Computed values

[DFT-PBEsol] Nb3HfCN3 [P4mm] (remark: without LO-TO splitting): top zone-centre optical mode = 627 1/cm
[DFT (r2SCAN)] KRb3Pd2H4 [Amm2], -2.4% uniaxial strain along [010], other dimensions held (remark: without LO-TO splitting): top zone-centre optical mode = 1681 1/cm
[SOGGA] Ni3Sn [I4/mmm] (remark: without LO-TO splitting): top zone-centre optical mode = 270 1/cm
[DFT (LDA)] Ga2STe2 [I41md] (remark: without LO-TO splitting): top zone-centre optical mode = 373 1/cm
[BEEF-vdW] WCu2 [I4/mmm], on the lattice of TaCu2 (remark: without LO-TO splitting): top zone-centre optical mode = 201 1/cm
[MACE-MPA-0+D3(BJ) (machine-learned potential)] NaTaOCl4 [C2] (remark: without LO-TO splitting): top zone-centre optical mode = 460 1/cm
[DFT-PBEsol] Cs2Cd2BrCl5 [Cm], in the unit cell of Cs2Pb2BrCl5 (remark: without LO-TO splitting): top zone-centre optical mode = 191 1/cm
[DFT (r2SCAN)] Cs3TaO2S2 [Imm2], at 1.5 GPa (remark: without LO-TO splitting): top zone-centre optical mode = 857 1/cm
[DFT (r2SCAN)] GaAl5As6 [Pmm2] (remark: without LO-TO splitting): top zone-centre optical mode = 388 1/cm
[SevenNet-l3i5 (machine-learned potential)] MgCdZnTeO6 [R3] (remark: without LO-TO splitting): top zone-centre optical mode = 664 1/cm
[DFT (r2SCAN)] Hf2S [P63/mmc], biaxially strained by -2.4% in the (10-10) plane (remark: without LO-TO splitting): top zone-centre optical mode = 336 1/cm
[HISS] TlBiTe2 [R3m] (remark: without LO-TO splitting): top zone-centre optical mode = 123 1/cm
[Stillinger-Weber (force field)] HgZn4STe4 [R3m], +1% axial strain along [1-100] at fixed cross-section (remark: without LO-TO splitting): top zone-centre optical mode = 391 1/cm
[optPBE-vdW] MgLaGa2 [P4/mmm] (remark: without LO-TO splitting): top zone-centre optical mode = 204 1/cm
[DFT-PBEsol] YInGe2O7 [C2], +1% biaxial strain in the (001) plane (remark: without LO-TO splitting): top zone-centre optical mode = 872 1/cm
[r2SCAN+rVV10] Zn3Al [I4/mmm] (remark: without LO-TO splitting): top zone-centre optical mode = 251 1/cm
[PET-MAD-S 1.6 (machine-learned potential)] PdPbF6 [R-3m] (remark: without LO-TO splitting): top zone-centre optical mode = 558 1/cm
[MACE-MPA-0 (machine-learned potential)] NiGa2S4 [I-4] (remark: without LO-TO splitting): top zone-centre optical mode = 313 1/cm [observed: NiGa2S4 (trigonal layered, P-3m1): highest zone-centre phonon 450 cm⁻¹ (single crystal, Raman scattering)]
[PET-OMat-S (machine-learned potential)] Ti2P2TeSe [Imm2] (remark: without LO-TO splitting): top zone-centre optical mode = 327 1/cm
[DFT-PBEsol] Cd3Zn4Se7 [R3m], biaxially strained by -2% in the (0001) plane (remark: without LO-TO splitting): top zone-centre optical mode = 243 1/cm
[PET-OMAD-S (machine-learned potential)] WC-type NbN [P-6m2], at 7.5 GPa (remark: without LO-TO splitting): top zone-centre optical mode = 568 1/cm
[MACE-MPA-0 (machine-learned potential)] Cd2Zn3S2Te3 [R3m], at 1 GPa (remark: without LO-TO splitting): top zone-centre optical mode = 282 1/cm
[hybrid DFT (HSE06)] WRu3 [P63/mmc], in the unit cell of TaRu3 (remark: without LO-TO splitting): top zone-centre optical mode = 229 1/cm
[PET-OMAD-S (machine-learned potential)] Zr4RuCu [Cmmm], biaxially strained by -0.5% in the (100) plane (remark: without LO-TO splitting): top zone-centre optical mode = 222 1/cm